First-principles data

Compound & Symmetry & System & Method & Remark & Result & experimental value \\
\hline
eta2-AlCu & - & +2.4% (001) biaxial strain & rev-vdW-DF2 & - & calculated E_gap 0.00 eV & unstrained AlCu (C2/m): band gap = 0 eV (metallic, no gap) \\
cubic NbTi & Pm-3m, No. 221 & - & rSCAN & - & volume 17.3 Å3/atom & - \\
rhombohedral sodium bismuth sulfide (NaBiS2) & R-3m, No. 166 & under an applied pressure of 4.5 GPa & PBE0@PBE & - & calculated E_gap 2.70 eV & NaBiS2 (alloy, Fm-3m): band gap = 1.4 eV (nanostructure, optical absorption) \\
rhombohedral copper gallium oxide (CuGaO2) & R3m, No. 160 & ε_[1-100] = +0.5%, uniaxial & MACE-MPA-0 (machine-learned potential) & - & volume 12.6 Å3/atom & unstrained CuGaO2 (R-3m): volume = 11.32 Å³/atom (diffraction) \\
orthorhombic Pb3SnS4 & Cmmm, No. 65 & - & DFT (PBEsol) & - & bulk modulus K 60 GPa & - \\
double perovskite LiLa2RuO6 & - & +1.5% [010] uniaxial strain, lateral dimensions fixed & DFT (PBE) & not the ground state & highest spin moment of any atom 1.481 Bohr magnetons; E_strain 1.012 meV/atom; longitudinal stress in uniaxial tension (+) or compression (−) 1.688 GPa & unstrained LiLa2RuO6 (P21/c): ordered moment = 2.2 μB (for Ru, give or take 0.2, by neutron diffraction) \\
scheelite strontium tungstate & I4_1/a, No. 88 & - & optB88-vdW & - & calculated E_gap 4.42 eV & - \\
rhombohedral K2In3Ga3 & R3m, No. 160 & - & DFT (PBEsol) & - & a 5.272 angstrom; c 24.73 angstrom; theoretical density 5.286 g/cm^3 & - \\
As & Pm-3m & - & r2SCAN meta-GGA & - & volume 19.8 Å3/atom & As (R-3m): volume = 21.33 Å³/atom (78 K, diffraction) \\
tetragonal Sr2HfRuO6 & P4/mmm, No. 123 & under an applied pressure of 2 GPa & PET-OMat-S (machine-learned potential) & - & volume 13.2 Å3/atom & - \\
Cd2SSe & P3m1 & -1% biaxial strain in the (0001) plane & PET-OMat-S+D3(BJ) (machine-learned potential) & - & volume 26.6 Å3/atom & - \\
orthorhombic strontium hafnate (SrHfO3) & Cmcm, No. 63 & - & r²SCAN+rVV10 & - & calculated minimum direct band gap 4.600 eV & SrHfO3 (Pnma): band gap = 6.1 eV (film, spectroscopic ellipsometry) \\
Ir2Si & P63/mmc & at 10 GPa & DFT-LDA & - & volume 13.0 Å3/atom & - \\
rhombohedral bismuth ferrite & R3c, No. 161 & -4.5% biaxial (0001) strain at constant perpendicular cell length & DFT (PBE) & not the ground state & density of electronic states g(E) within roughly 0.2 eV on either side of the Fermi level 0.586 states/eV per atom; spin polarization near EF -64.09 %; highest spin moment of any atom 2.726 Bohr magnetons; mean biaxial stress (tension positive) -13.85 GPa & unstrained BiFeO3 (perovskite, R3c): ordered moment = 3.7 μB (for Fe, neutron diffraction) \\
trigonal ScBN2 & P3m1, No. 156 & - & LDA+SOC & - & directional harmonic mean hole mass ⟨1/mh*⟩⁻¹ 1.088 m₀ & - \\
Hg7S5Se2 & I-4m2 & - & Stillinger-Weber (force field) & - & VRH shear modulus G 22.44 GPa; E_Hill 60.17 GPa; single-crystal elastic constant C11 95.97 GPa; single-crystal elastic constant C12 41.54 GPa; single-crystal elastic constant C13 51.81 GPa; single-crystal elastic constant C33 85.24 GPa & - \\
InGaS2 & - & sheet & r2SCAN meta-GGA & doubtful & EA 4.42 eV & - \\
monoclinic SnSi9C2 & Cm, No. 8 & ε_[010] = -1%, uniaxial & DFT-LDA & doubtful & E_strain 1.087 meV/atom & - \\
monoclinic TaNb3P4 & C2, No. 5 & -1.5% (001) biaxial strain & HSEsol & doubtful: the step to a band edge, which was taken from another method's bands, may not hold here & calculated minimum direct band gap 0.256 eV & - \\
rhombohedral Al4As3Sb & R3m, No. 160 & - & PET-OMAD-S+D3(BJ) (machine-learned potential) & - & bulk modulus K 66 GPa & - \\
hexagonal lead telluride (PbTe) & P6_3/mmc, No. 194 & -4.5% biaxial (0001) strain at constant perpendicular cell length & DFT (PBE) & - & lowest optical-branch frequency at the BZ center (negative for an imaginary mode) 48.99 1/cm & - \\
TmHo2Co2Ge7 & Amm2 & - & DFT (PBE) & - & a 4.174 angstrom; lattice constant b 4.169 angstrom; c 25.14 angstrom & - \\
cubic vanadium monoxide (VO) & Pm-3m, No. 221 & at the lattice parameters of NbO & MACE-MPA-0 (machine-learned potential) & - & polycrystalline P-wave velocity 6.305 km s⁻¹; polycrystalline shear wave velocity 3.165 km s⁻¹; θD from elastic constants 451.9 K & unstrained VO (Fm-3m): Debye temperature = 614 K \\
ScGaAl2O6 & R3 & +4.5% biaxial strain in the (0001) plane, other dimensions held & DFT (PBE) & - & calculated E_gap 3.14 eV & - \\